In the lab, Si3N4 (P31c) shows an optical gap of 5.6 eV (powder, diffuse reflectance edge). When α-Si3N4 is calculated with PBE, the calculated largest gap near EF is 4.769 eV and the calculated gap between the highest occupied and lowest unoccupied levels is 4.769 eV.

We ran EAM (force field) on FeCoPd2 (Pmmm) and found that its G_Hill is 59.03 GPa, its Hill Young's modulus EH is 160.1 GPa, its VRH Poisson's ratio is 0.356, its polycrystalline longitudinal sound velocity is 5.076 km/s, its S-wave velocity of the polycrystalline material is 2.398 km/s and its Debye temperature (elastic) is 339.5 K.

When Bi1 Cu1 O1 Te1 (P4/nmm) is calculated with PBEsol, the mean atomic volume is 19 Å³ per atom.

We ran PBE on the neutral point defect V_Zn in N2 Si1 Zn1 (P3m1) (36-atom cell) (remark: doubtful) and found that its M_tot per cell is 0.221 μB and its highest spin moment of any atom is 0.053 μB.